Computed values

formula  symmetry  system  functional  result  expt.
Ga₂CuAsS₂  #119  -  r2SCAN meta-GGA  lattice parameter a 3.843 angstrom; unit-cell edge length c 16.23 angstrom; density ρ 4.738 g cm⁻³; mean nearest-neighbour distance 2.333 angstrom  -
Pt₂MnZr  #119  ferromagnetic alignment  DFT (PBEsol)  lattice parameter a 3.910 angstrom; unit-cell edge length c 8.253 angstrom; density ρ 14.12 g cm⁻³; mean nearest-neighbour distance 2.765 angstrom  -
VSCl  #12  -  rev-vdW-DF2  lattice parameter a 11.91 angstrom; cell length b 3.226 angstrom; unit-cell edge length c 5.707 angstrom; density ρ 3.611 g cm⁻³; mean nearest-neighbour distance 2.342 angstrom; β (conventional cell) 96.74 deg  -
hexagonal Li₃Sb  #194  (0001) biaxial strain, ε = +2.4%  DFT (PBEsol)  lattice parameter a 4.754 angstrom; unit-cell edge length c 8.252 angstrom; density ρ 2.932 g cm⁻³; mean nearest-neighbour distance 2.718 angstrom; minimum first-shell distance around Sb 2.745 angstrom; maximum first-shell Sb–neighbour separation r_max 3.057 angstrom  unstrained Li3Sb (D0_18, P63/mmc): a = 4.708, c = 8.326 Å; unstrained Li3Sb (α, P63/mmc): density 2.98 g/cm³ (X-ray density)
Fe3PtNi4  C2/m  -4.5% biaxial strain in the (010) plane  DFT (PBEsol)  lattice parameter a 7.647 angstrom; cell length b 3.760 angstrom; unit-cell edge length c 6.835 angstrom; density ρ 11.29 g cm⁻³; mean nearest-neighbour distance 2.367 angstrom; minimum first-shell distance around Fe 2.347 angstrom  -
Al₅Cu₄Rh  #12  -  r2SCAN meta-GGA  lattice parameter a 12.08 angstrom; cell length b 4.031 angstrom; unit-cell edge length c 6.793 angstrom; density ρ 5.875 g cm⁻³; mean nearest-neighbour distance 2.459 angstrom; β (conventional cell) 122.8 deg  -
3R delafossite CuYO₂  -  -  DFT (PBEsol)  lattice parameter a 3.514 angstrom; unit-cell edge length c 16.89 angstrom; density ρ 5.087 g cm⁻³; mean nearest-neighbour distance 1.917 angstrom  a = 3.533, c = 17.136 Å (delafossite)
SrKCO₃F  #187  -  DFT (PBEsol)  lattice parameter a 5.238 angstrom; unit-cell edge length c 4.695 angstrom; density ρ 3.063 g cm⁻³; mean nearest-neighbour distance 1.829 angstrom  a = 5.26, c = 4.696 Å